According to r2SCAN+rVV10 with HSE06 band edges, cubic HfO$_2$(110) with a BiInO$_3$(010) overlayer (remark: this method missed its lab check) has a conduction band offset (film relative to the substrate) of -1.39 eV.

According to r2SCAN+SOC, holes in yttrium titanium oxide Y$_2$Ti$_4$O$_{11}$ [C2/c] (remark: The holes are so heavy that they may hop rather than move in bands, which the calculation assumes) has a peak relaxation-time-normalized power factor at room temperature of 11 ×10¹⁰ W/(m K² s), a peak relaxation-time-normalized power factor at 600 K of 16 ×10¹⁰ W/(m K² s) and a peak relaxation-time-normalized power factor at 900 K of 17 ×10¹⁰ W/(m K² s).

Measurements on SrMnO3 (C2221) find a Néel temperature of 280 K (roughly, by magnetic susceptibility, on a polycrystal). According to DFT (r2SCAN), SrMnO3 [C2221] has a Neel temperature of 193 K, a mean-field transition temperature T$_{MF}$ of 321 K, a magnon band width of 57 meV and a maximum spin wave speed c$_{max}$ of 17 km s⁻¹.

At the DFT (r2SCAN) level, intermetallic Nb$_2$Pd$_4$Pt [C2/m] shows a principal EFG component V$_{zz}$ at the Pt site of -22.3 ×10²¹ V/m² and a η of the EFG at Pt of 0.01.

At the r2SCAN+SOC level, n-type carriers in magnesium titanium oxide Mg$_2$TiO$_4$ [P4$_1$22] (remark: The electrons are so heavy that they may hop rather than move in bands, which the calculation assumes) shows a peak relaxation-time-normalized power factor at 900 K of 15 ×10¹⁰ W/(m K² s).

According to HSE06+SOC, holes in lutetium niobium oxide LuNbO$_4$ [C2/m] (remark: The holes are so heavy that they may hop rather than move in bands, which the calculation assumes) has a 300 K Seebeck coefficient when doped to 1e+18 carriers per cubic centimeter of 828 μV K⁻¹, a 300 K Seebeck coefficient when doped to 1e+19 carriers per cubic centimeter of 630 μV K⁻¹, a 300 K Seebeck coefficient when doped to 1e+20 carriers per cubic centimeter of 432 μV K⁻¹ and a 300 K Seebeck coefficient when doped to 1e+21 carriers per cubic centimeter of 233 μV K⁻¹.

At the DFT (r2SCAN) level, Gd(SO$_4$)(OH) [P2$_1$/c] (for T = 300 K) shows an anharmonic linewidth/frequency (heat-capacity-weighted, %) of 2.2.

According to r2SCAN+SOC, the tin technetium fluoride SnTcF$_6$ [R$\bar{3}$] has a magneto-crystalline anisotropy energy density K$_{MCA}$ of -0.33 MJ/m³ and a magneto-crystalline anisotropy energy E$_{MCA}$ of -0.27 meV per magnetic atom.

At the HSE06+SOC level, the hafnium iridium boride Hf$_3$Ir$_5$B$_2$ [P4/mbm] shows a Seebeck coefficient S of the undoped material at 600 K of -1 μV K⁻¹ and a Seebeck coefficient S of the undoped material at 900 K of -3 μV K⁻¹.

According to r2SCAN+rVV10, C12H6KN4O2S [P21/m] has a cell volume per atom of 10.9 Å³ per atom.

At the r2SCAN+SOC level, intermetallic FeCoNi$_3$ [Cmcm] shows a magneto-crystalline anisotropy energy density K$_{MCA}$ of 0.13 MJ/m³, a magneto-crystalline anisotropy energy E$_{MCA}$ of 0.0091 meV per magnetic atom, an anisotropy field of 0.23 T, a hardness parameter κ of 0.28 and a theoretical (BH)_max of 229 kJ/m³.

According to DFT (r2SCAN), intermetallic Hf$_2$Bi [I4/mmm] has a magnetic moment per atom of 0.00 μB/atom.